DFT results

Task: estimate the GGA-PBEsol result for orthorhombic MgHg$_2$Se$_3$(100) [Imm2] (t$_{film}$ = 8.6 Å).
Answer: electron affinity 4.54 eV

Task: estimate the GGA-PBEsol result for the (100) surface of CdHg2ZnS4 [I-42m] (14.3 Å film).
Answer: electron affinity 5.59 eV

Q: What does r²SCAN give for a 2D sheet of monoclinic SnGeSb$_4$Te$_8$ [C2/m] (1 layer thick)?
A: The electron affinity is 4.16 eV.

Q: What does r²SCAN give for the (110) surface of In2SnS [I-42d] (6.6 Å film)?
A: The electron affinity is 4.13 eV.

Q: What does HISS give for monoclinic Pb$_2$Sn$_2$SeTe$_3$(010) [C2/m] (t$_{film}$ = 8.9 Å)?
A: The electron affinity is 3.73 eV.

Task: estimate the HSE result for the (010) surface of SrSbS2I [P21/m] (15.7 Å film).
Answer: electron affinity 3.17 eV

Task: estimate the mTASK result for a 2D sheet of monoclinic Sb$_6$Se$_2$Te$_7$ [Cm] (1 layer thick) (remark: doubtful).
Answer: electron affinity 3.56 eV

Task: estimate the PBEsol+D3(BJ) result for hexagonal Ca$_3$STe$_2$(10$\bar{1}$0) [P6$_3$/mmc] (t$_{film}$ = 3.7 Å).
Answer: electron affinity 3.13 eV

Task: estimate the SCAN result for the (110) surface of TiSiC2 [Pmc21] (11.4 Å film).
Answer: electron affinity 3.43 eV

Task: estimate the r²SCAN+D4 result for monoclinic MgCd$_2$Zn$_2$S$_5$(010) [Cm] (t$_{film}$ = 5.9 Å).
Answer: electron affinity 3.49 eV

Q: What does r²SCAN give for the (100) surface of In4GaP3As2 [Imm2] (8.3 Å film)?
A: The electron affinity is 3.83 eV.

Q: What does r²SCAN give for orthorhombic Cd$_3$Zn$_2$S$_2$Te$_3$(100) [Imm2] (t$_{film}$ = 8.6 Å)?
A: The electron affinity is 3.83 eV.

Task: estimate the HSE result for monoclinic Cu$_2$HgSiSSe$_3$(010) [Cm] (t$_{film}$ = 12.0 Å).
Answer: electron affinity 4.58 eV

Q: What does GGA-PBEsol give for tetragonal BaZnTiSe$_4$(101) [P4/nbm] (t$_{film}$ = 9.6 Å)?
A: The electron affinity is 3.79 eV.

Task: estimate the SG4 result for monoclinic Zn$_2$SeTe(010) [Cm] (t$_{film}$ = 6.2 Å).
Answer: electron affinity 3.48 eV

Q: What does revTPSS give for a sheet of MoTe2 [P-6m2] (4 layers)?
A: The electron affinity is 3.88 eV.
Experimentally, MoTe2 (P63/mmc) has an electron affinity of 4.14 eV (film, 5.6 nm, UPS valence edge combined with the Tauc gap).

Q: What does optB88-vdW give for tetragonal K$_2$CdSnS$_4$(001) [I$\bar{4}$2m] (t$_{film}$ = 6.7 Å)?
A: The electron affinity is 5.65 eV.

Task: estimate the vdW-DF2 result for a sheet of HfZr2TiS8.
Answer: electron affinity 5.89 eV

Task: estimate the HSE06+D3(BJ) result for a sheet of HfPt4S2Se8 [Cm] (1 layer).
Answer: electron affinity 4.38 eV

Task: estimate the rVV10 result for a sheet of HfVSnS6 [Cm] (1 layer).
Answer: electron affinity 6.07 eV

Q: What does GGA-PBEsol give for the (110) surface of Ni2Ge3O8 [C2/m] (9.8 Å film)?
A: The electron affinity is 5.69 eV.

Q: What does TASK give for a 2D sheet of monoclinic SnPO$_3$F [P2$_1$/c] (1 layer thick)?
A: The electron affinity is 1.36 eV.

Task: estimate the optPBE-vdW result for scheelite-type LiScF$_4$(001) (t$_{film}$ = 12.5 Å).
Answer: electron affinity 3.42 eV

Task: estimate the HSE12s result for a neutral vanadium-on-P antisite in a sheet of VPO$_5$ (periodic cell with 28 atoms).
Answer: electron affinity 5.52 eV